First-principles data

Compound	Symmetry	System	Method	Average volume per atom [Å3/atom]	expt.
Mg2MnH7	P42	-	DFT-r2SCAN	7.3	-
KLaHf2S6	C2/m	-	DFT-PBEsol	29.2	-
MnCrI₅	I4̄	-	r2SCAN+U	35.8	-
SrAl₂P₂	P6₃/mmc	-	DFT-r2SCAN	22.8	-
U₂Co₂In	P4/mbm	-	DFT-r2SCAN	18.8	-
PbSO3	P21/m	-	DFT-PBE	15.5	volume = 14.77 Å³/atom (diffraction)
Ca₂TiTaO₆	P2₁/m	-	r2SCAN+U	11.9	-
La₂Ni₉Zn₈	R3̄m	-	DFT-r2SCAN	14.1	-
Sr₂LuNbO₆	I4/m	-	DFT-r2SCAN	13.8	-
KAlTiO₄	P6₃	-	DFT-r2SCAN	16.4	-
CuAuI₄	P2/c	NSP calculation	DFT-HSE06	40.5	-
AuIrF₈	C2/m	-	DFT-PBE	17.8	-
Ra₂AgO₄	I4/mmm	-	DFT-PBEsol	16.7	-
PdSnF₈	Imm2	-	DFT-r2SCAN	12.9	-
Bi₂RuOsO₈	P1̄	-	DFT-r2SCAN	12.5	-
Eu₃Rh₈B₆	Fmmm	-	DFT-r2SCAN	13.7	volume = 13.71 Å³/atom (diffraction)
Th₂Fe₂Si₂C	C2/m	-	DFT-r2SCAN	17.2	-
MnInAlTe₄	I4̄	-	DFT-r2SCAN	34.1	-
Br	R-3m	-	r2SCAN+D3	27.2	Br (Cmce): volume = 31.89 Å³/atom (5 K, diffraction)
Ni₂Mn₃F₁₀	C2/m	-	r2SCAN+U	12.4	-
Pa₂CuSn₆	Fm3̄m	-	DFT-r2SCAN	24.4	-
sodium manganese pyrophosphate (Na₂MnP₂O₇)	C2/c	-	r2SCAN+U	13.2	-
KMgP	P4/nmm	-	DFT-r2SCAN	24.9	-
sulfur tetrachloride (SCl₄)	P1̄	-	r2SCAN+D4	28.7	-